Ge₄Pb₃Sn (space group Pmm2) was studied in MACE-MPA-0 (machine-learned potential), where its bulk modulus equals 33 GPa.
F₄GaNa (space group R3̄m) was studied in PET-MAD-S 1.6 (machine-learned potential) (remark: without LO-TO splitting), where its highest zone-center phonon frequency equals 577 cm-1.
Within rigid-ion Morse (force field), Al2O3 (space group R3m) (-2.4% uniaxial strain along [0001]) is found to have a lowest optical phonon at the zone centre (negative if imaginary) of 221.5 cm⁻¹.
Se₂Te₂VW (space group P3m1) was studied in PBE+D3(BJ), where its formation energy equals -0.4 eV/atom.
La₄N₂O₃ (space group P6̄m2) was studied in PBE, where its volume equals 18 Å³/atom.
O₄TaV (space group P4̄m2) was studied in PBEsol, where its volume equals 10 Å³/atom.
A two-dimensional (2D) nanosheet of I₄In₂NbP₄Ta (on the lattice of In2TaNbP4Br4) was studied in PBE (remark: doubtful), where its electron affinity equals 5.0 eV.
Within HSE06, a two-dimensional (2D) nanosheet of bismuth trisulfide (+2% biaxial strain in its plane) is found to have an electron affinity of 4.4 eV.
A sheet of WMoS4 was studied in PBEsol (remark: without LO-TO splitting), where its highest zone-center phonon frequency equals 460 cm-1.
Within PBE, GaO₆SbSr₂ (space group I4/m) is found to have a formation energy of -2.2 eV/atom.
Sc2FeO3S (space group P-6m2) (no spin) was studied in MS2 (remark: doubtful: it includes the strain energy of another functional's geometry), where its energy relative to the ferromagnetic start equals 2337 meV per Fe atom.
cesium hexabromoselenate(IV) (space group Fm3̄m) was studied in r2SCAN, where its formation energy equals -1.2 eV/atom.
Within rSCAN, tin(II) oxide (space group Pmn2₁) (-2% uniaxial strain along [001]) is found to have a mean electron effective mass of 0.32 m_e.
CrHfN₄Ti₂ (space group P2/m) (+1.6% biaxial strain in the (001) plane) was studied in LDA, where its volume equals 10 Å³/atom.
6H-carborundum (space group P6₃mc) (started as P63mc (form 2)) was studied in PBEsol, where its density equals 3.223 g/cm³, its mean distance to the nearest neighbour equals 1.885 Å, its lattice constant a equals 3.078 Å, its lattice constant c equals 15.10 Å and its shortest distance from Si to another atom equals 1.884 Å. In experiments on it, the density is 3.2 g/cm³ (α (6H)) and a = 3.07 Å (6H, 300 K).
Within PET-OMat-S (machine-learned potential), Al₁₂MoTaTi₂ (space group P4/mmm) is found to have a bulk modulus of 115 GPa.
ordered Hf₀.₅Zr₀.₅O₂ (space group Pmn2₁) (at 2 GPa) was studied in PBE, where its volume equals 13 Å³/atom.
PdSSe (space group Pca2₁) (-3% uniaxial strain along [010]) was studied in rev-vdW-DF2, where its longest distance from Pd to its first shell of neighbours equals 2.486 Å and its mean transverse strain equals 0.536 %.
Co3Ni4Ge4 (space group P3m1) (+1% biaxial strain in the (11-20) plane) was studied in PBEsol, where its strain normal to the (11-20) plane equals -0.961 %.
Within PBEsol, CHfNZr (space group R3m) (-3% biaxial strain in the (0001) plane) is found to have a strain normal to the (0001) plane of 1.977 %.
Within r2SCAN, Al₂GaN₄Y (space group C2/m) (+1% uniaxial strain along [100], other dimensions held) is found to have a calculated band gap of 2.3 eV.
pyrochlore lead pyrotantalate (space group Fd3̄m) was studied in AM05, where its hole mass (harmonic mean over directions) equals 1.953 m_e.
AsGa₄P₂Sb (space group I4̄) (-0.8% biaxial strain in the (110) plane) was studied in PBEsol, where its lattice constant a equals 5.654 Å, its lattice constant c equals 11.18 Å, its density equals 4.995 g/cm³, its mean distance to the nearest neighbour equals 2.394 Å, its shortest distance from As to its first shell of neighbours equals 2.457 Å and its longest distance from As to its first shell of neighbours equals 2.468 Å.
chalcopyrite magnesium silicon nitride was studied in revPBE+D3 (remark: without LO-TO splitting), where its highest zone-center phonon frequency equals 875 cm-1. Measurements on MgSiN2 (wurtzite-derived orthorhombic, Pna21) find a highest zone-centre phonon of 1026 cm⁻¹ (powder, Raman).